| Compound | Symmetry | Theory | Volume [Å³ per atom] | measured |
|---|---|---|---|---|
| Rb<sub>2</sub>Zn<sub>2</sub>OSe<sub>2</sub> | C2/m, #12 | GGA-PBEsol | 23.4 | - |
| Mg2Si | Fm-3m | LDA | 20.8 | volume 21.34 Å³/atom (diffraction) |
| TaAsO | P2<sub>1</sub>/c, #14 | GGA-PBEsol | 15.2 | - |
| Zr<sub>4</sub>Cu | I4/mmm, #139 | MACE-MPA-0 (machine-learned potential) | 21.0 | - |